Calculations on AsPTe3 in No. 10 with DFT-LDA yield a Γ-point frequency of the computational cell's topmost phonon branch of 263.2 1/cm. Calculations on NbSSe3W in No. 156 with rVV10 yield an average volume per atom of 21.4 A^3/atom. Calculations on ordered Sn0.5Si0.5O2 in No. 82 with MACE-MPA-0 (machine-learned potential) yield an average volume per atom of 18.6 A^3/atom. Calculations on L21 AlCo2Fe (uniaxially strained by -3.6% along [001], zero transverse strain) with PBEsol+SOC yield a net magnetization of 1.22 μ_B/atom. As measured, unstrained AlCo2Fe (Heusler, Fm-3m) has a saturation moment per atom of 1.3 μB (polycrystal, 4.2 K, SQUID magnetometry). Calculations on AgCu2Ta in No. 225 with PBEsol+SOC (remark: doubtful: it includes the strain energy of another functional's geometry) yield a ΔHf of 0.20 eV atom⁻¹. With DFT (PBEsol), we obtain for AgSbSn2 in No. 166 (remark: without LO-TO splitting) a maximum zone-center phonon frequency (no LO-TO splitting) of 123 1/cm. Calculations on InAlAsSb in Pmm2 (-3.6% biaxial strain in the (100) plane) with r2SCAN meta-GGA yield an a-axis lattice constant of 4.419 Å, a b-axis lattice constant of 4.196 Å, a unit-cell edge length c of 5.915 Å, a density ρ of 5.126 g/cm3, an avg. NN distance rNN of 2.555 Å and a minimum distance from As to its nearest neighbors of 2.507 Å. Calculations on Mo6Ti in No. 166 (at the lattice parameters of VMo6) with DFT (PBEsol) yield a DOS within ~0.2 eV of EF of 0.501 states/eV per atom. Calculations on BrCs in No. 194 with DFT-LDA yield a softest optical mode frequency at q = 0 (negative if unstable) of 47.69 1/cm. With r2SCAN meta-GGA, we obtain for GeSe2 in No. 122 (+3% biaxial strain in (110), no Poisson relaxation) an avg. NN distance rNN of 2.383 Å, a minimum distance from Ge to its nearest neighbors of 2.383 Å and a maximum first-shell Ge–neighbour separation r_max of 2.385 Å. Calculations on BGa2LuRu2 in No. 123 with MS2 yield an average volume per atom of 15.1 A^3/atom. With DFT (PBEsol), we obtain for B1 OSr (uniaxial strain ∥ [110]: +1%) an average volume per atom of 16.9 A^3/atom. When unstrained OSr (Fm-3m) is measured, the volume is 17.19 Å³/atom (298 K, diffraction). With r2SCAN meta-GGA, we obtain for La3S3Se2TeTl3 in No. 8 (+5.4% shear, axes [100] and [010]) a calculated energy gap of 2.01 eV. With r2SCAN+rVV10, we obtain for BaCoAsO6 in P312 (on the lattice of BaRhAsO6) a largest on-site spin moment of 1.433 μ_B. With HSE06 hybrid DFT, we obtain for AlPd2Y in No. 194 (remark: without LO-TO splitting) a maximum zone-center phonon frequency (no LO-TO splitting) of 281 1/cm. Calculations on AgPd4 in No. 12 with r2SCAN meta-GGA yield a calculated energy gap of 0.00 eV. Calculations on AuCuPd2 in No. 123 with DFT (PBEsol) yield a ΔHf of -0.08 eV atom⁻¹. Calculations on Al2GaP3 in No. 71 with PET-OMAD-S (machine-learned potential) yield a ΔHf of -0.26 eV atom⁻¹. Calculations on CoCuMg2Zn2 in No. 12 with HISS yield a polycrystalline longitudinal sound velocity of 5.262 km/s, a transverse sound velocity vt of the polycrystalline aggregate of 2.880 km/s and a Debye temperature ΘD from the average sound velocity of 391.1 K. Calculations on ordered TiPtGe0.5Si0.5 in No. 160 with DFT-LDA (remark: doubtful: it includes the strain energy of another functional's geometry) yield a ΔHf of -0.93 eV atom⁻¹. With HSE06 hybrid DFT, we obtain for ordered Zn0.75Cd0.25S0.25Te0.75 in No. 8 a calculated energy gap of 1.93 eV. Calculations on Cd2HfO4 in No. 12 (+2.25% equibiaxial strain in (001)) with HSE06 hybrid DFT yield a calculated energy gap of 3.14 eV. With MS-B86bl, we obtain for C2Nb3Si2V in No. 156 (at the lattice parameters of Nb3VGa2C2) a calculated energy gap of 0.00 eV. Calculations on Zr2Ag3 in P4/nmm (+2% biaxial strain in the (100) plane) with PET-MAD-S 1.6 (machine-learned potential) yield an average volume per atom of 19.4 A^3/atom.